First-principles data

BaSr2Ca3 [P4/mmm] by optB88-vdW → density of states within about 0.4 eV of the Fermi level 1.316 states/eV per atom
Sr2InSi [C2] by r²SCAN+SOC → volume 32.0 Å³/atom
MgSc2Hf [P4/mmm] by PBEsol (remark: without LO-TO splitting) → highest zone-center phonon 241 cm-1
KNi2Se2 [I4/mmm], at 8 GPa by HSE06 → volume 17.4 Å³/atom [expt.: KNi2Se2 (I4/mmm) at ambient pressure: volume = 20.49 Å³/atom (diffraction)]
MgSe2 [C2/m] by SCAN+rVV10 → formation energy -0.86 eV/atom
ordered AgGaTe0.5Se1.5 [C2] by rSCAN (remark: doubtful: it includes the strain energy of another functional's geometry) → formation energy -0.48 eV/atom
SrTiP2O8 [C2/m] by r²SCAN → lowest optical phonon at the zone centre (negative if imaginary) 30.67 cm⁻¹, mean electronic relative permittivity 3.342, long-wavelength refractive index (mean over directions) 1.828
Al3GaGeO8 [Cm] by r²SCAN → electron effective mass 0.38 m_e
SiSe2 [I-42d], (001) plane strained biaxially by +1.2% by HSE03 → theoretical smallest direct gap 3.335 eV
Cu2NiAl3 [P4/mmm] by PBEsol → bulk modulus 145 GPa
vacancy-ordered double perovskite Rb2TiBr6 by PET-OMAD-S (machine-learned potential) → volume 31.2 Å³/atom
CdI2-type VI2, uniaxially strained by +3% along [1-100] by rVV10 (remark: without LO-TO splitting) → highest zone-center phonon 188 cm-1
KAg3ZrSe4 [P-43m], uniaxially strained by +1.6% along [110] by AM05 → energy relative to the unstrained cell 0.179 meV/atom, uniaxial stress, positive in tension 0.131 GPa
Nb2RuCu [Fm-3m] by LDA → volume 15.0 Å³/atom
VSbO5 [P4/nmm] by vdW-DF2 → hole mass (harmonic mean over directions) 1.746 m_e
Ta3CuZn2 [P4/mmm] by HSE06 (remark: without LO-TO splitting) → highest zone-center phonon 229 cm-1
Mn2Bi [P4/nmm] by PBEsol (remark: not the ground state) → volume 16.8 Å³/atom
MgPt2Al [I4/mmm] by SCAN+rVV10 → volume 14.2 Å³/atom
CaLa3 [P-6m2], lattice parameters set to CaY3 values by PBEsol → density of states within about 0.2 eV of the Fermi level 1.527 states/eV per atom, Drude plasma energy (mean over directions) 3.408 eV, Drude plasma energy (in the basal plane) 3.915 eV, Drude plasma energy (along c) 2.048 eV, resistivity times mean free path, ρλ (mean over directions) 13.80 10⁻¹⁶ Ω m², resistivity times mean free path, ρλ (in the basal plane) 10.72 10⁻¹⁶ Ω m²
NaAlS2 [R-3m] by PBEsol → formation energy -1.23 eV/atom
In2STeSe [Cc] by WC → theoretical band gap 0.88 eV
HfRhPtAl [I-4m2] by HSE06 → density of states within about 0.2 eV of the Fermi level 0.113 states/eV per atom
BSiPN4 [R3] by PBEsol+D3(BJ) → mean electronic relative permittivity 3.788, long-wavelength refractive index (mean over directions) 1.946, birefringence (extraordinary less ordinary index) -0.016
GdTaO4 [P2/c], (001) plane strained biaxially by +2% by HSE06 → lowest optical phonon at the zone centre (negative if imaginary) 91.94 cm⁻¹
BaMg2N2 [P-3m1] by BEEF-vdW (remark: without LO-TO splitting) → highest zone-center phonon 461 cm-1
Co4Rh [I4/m], (001) plane strained biaxially by -1% by LDA → density of states within about 0.2 eV of the Fermi level 1.555 states/eV per atom, spin polarisation near the Fermi level -34.30 %, largest spin moment on one atom 1.649 μB
ordered Ga0.75Al0.25P0.5Sb0.5 [P3m1], uniaxially strained by -1% along [11-20] by HSE06 → volume 24.5 Å³/atom
MnNi2Pt9 [P-3m1] by MACE-MPA-0 (machine-learned potential) → shear modulus (Hill average) 78.69 GPa, Young's modulus (Hill average) 212.5 GPa, highest zone-centre vibration of the computed cell 194.1 cm⁻¹, energy of mixing from MnPt3 and NiPt3 in the Pm-3m structure 5.713 meV/atom, Poisson's ratio (Hill average) 0.350, longitudinal speed of sound in a polycrystal 4.354 km/s
NaCuC2 [P4/mmm], uniaxially strained by +0.5% along [100] by r²SCAN+D4 (remark: without LO-TO splitting) → highest zone-center phonon 2004 cm-1
NiGaAl [F-43m] by HSE06 → formation energy -0.43 eV/atom
ZrMo2O8 [Pmn2_1], (001) plane strained biaxially by -0.8% by PBEsol (remark: without LO-TO splitting) → highest zone-center phonon 1000 cm-1
ordered MgS0.25Te0.75 [Cm], (001) plane strained biaxially by -2% by HSE06 → theoretical band gap 2.78 eV